Within LDA, layered Li2MnO3 (C2/m) (+1.6% uniaxial strain along [010]) is found to have a total magnetic moment per atom of 0.00 μ_B/atom.

Within r2SCAN, Cd1 Mn2 Te3 (P-3m1) is found to have a total magnetic moment per atom of 0.00 μ_B/atom.

Mn1 O4 Sn1 (Cmmm) was studied in PBE+U, where its total magnetic moment per atom equals 0.50 μ_B/atom.

Cl2 Cr2 O1 Te1 (Pmm2) was studied in LDA+U, where its total magnetic moment per atom equals 1.10 μ_B/atom.

Within PBE, In1 Ni1 O3 (P4mm) (remark: not the ground state) is found to have a total magnetic moment per atom of 0.13 μ_B/atom.

Within PBE, Tl2MnCoBr6 (P-3m1) (+2.25% biaxial strain in the (0001) plane, other dimensions held) is found to have a total magnetic moment per atom of 0.79 μ_B/atom.

Within RPBE, Co1 Ta1 Ti1 (P3m1) is found to have a total magnetic moment per atom of 0.24 μ_B/atom.

Within WC, manganese monosulfide (R-3m) is found to have a total magnetic moment per atom of 0.00 μ_B/atom.

Co1 Ni3 O4 (Cmmm) (+2% uniaxial strain along [001]) was studied in AM05, where its total magnetic moment per atom equals 0.86 μ_B/atom.

Ru2Ir5Co5 (P3m1) (-0.75% biaxial strain in the (0001) plane) was studied in PBEsol, where its total magnetic moment per atom equals 0.59 μ_B/atom.

MnCuTe2 (P-3m1) (+3% shear strain between [11-20] and [0001]) was studied in PBE, where its total magnetic moment per atom equals 1.00 μ_B/atom.

Co1 Rh1 (P3m1) (-2.4% biaxial strain in the (0001) plane) was studied in PBEsol, where its total magnetic moment per atom equals 0.85 μ_B/atom.

Within HSE06, Fe2 Mg1 O6 Sr3 (P4/mmm) is found to have a total magnetic moment per atom of 0.67 μ_B/atom.

Hf3Co3GeSi2 (P-6) was studied in PBEsol, where its total magnetic moment per atom equals 0.02 μ_B/atom.

HfCoNiSi2 (I-4m2) (-1.5% uniaxial strain along [001]) was studied in PBE, where its total magnetic moment per atom equals 0.15 μ_B/atom.

Li1 O12 V7 (C2/m) was studied in PBE+U, where its total magnetic moment per atom equals 0.00 μ_B/atom.

Within PBEsol, beta-cupric pyrophosphate (+1% biaxial strain in the (100) plane) (remark: not the ground state) is found to have a total magnetic moment per atom of 0.16 μ_B/atom.

Within PBE, Fe5Pt3Ni2 (P4/mmm) (-0.75% uniaxial strain along [100]) is found to have a total magnetic moment per atom of 1.63 μ_B/atom.

Within PBE+U, Ba1 O3 V1 (Pm-3m) is found to have a total magnetic moment per atom of 0.20 μ_B/atom.

Within WC, Mn2 O7 Si1 Te1 (Cm) is found to have a total magnetic moment per atom of 0.73 μ_B/atom.

Within PBEsol, L10 CoPt (P4/mmm) (spins alternating (110) planes) is found to have a total magnetic moment per atom of 0.00 μ_B/atom. Experiment gives CoPt (P4/mmm) a net moment of 1.2 μB/atom.

Within PBEsol, Au3 Co3 Sb2 (P4mm) is found to have a total magnetic moment per atom of 0.46 μ_B/atom.

Within LDA, Al1 Co1 Fe1 Ni1 (P4mm) (+1.5% shear strain between [100] and [001]) is found to have a total magnetic moment per atom of 1.13 μ_B/atom.

Within r2SCAN, Au2MnO3 (Pmmn) is found to have a total magnetic moment per atom of 0.00 μ_B/atom.

Co2 F9 Mg1 Na3 (P4/mmm) was studied in r2SCAN, where its total magnetic moment per atom equals 0.00 μ_B/atom.

Au1 Ni3 (Imm2) (+1% biaxial strain in the (010) plane) was studied in LDA, where its total magnetic moment per atom equals 0.39 μ_B/atom. Experimentally, unstrained Ni0.75Au0.25 (alloy, Fm-3m) has a saturation moment per atom of 0.32 μB (quenched solid solution, from saturation magnetisation extrapolated to 0 K).

Er1 Hf2 Zr1 (Pmm2) was studied in PBEsol, where its total magnetic moment per atom equals 0.66 μ_B/atom.

Within PBE+D3(BJ), Pt2 Se6 V1 (C2/m) is found to have a total magnetic moment per atom of 0.16 μ_B/atom.

GaVS2Se2 (P-4m2) (-4.5% biaxial strain in the (001) plane, other dimensions held) was studied in PBE+D3(BJ), where its total magnetic moment per atom equals 0.16 μ_B/atom.

Br2 Cr1 O2 Ti1 (Pmm2) was studied in HSEsol, where its total magnetic moment per atom equals 0.67 μ_B/atom.

Within PBE+U, Cr2 Cs2 O5 Rb2 (C2/c) is found to have a total magnetic moment per atom of 0.00 μ_B/atom.

Within PBE, In2 Mn1 Sn1 Te4 (I-42m) (-0.8% biaxial strain in the (001) plane) is found to have a total magnetic moment per atom of 0.00 μ_B/atom.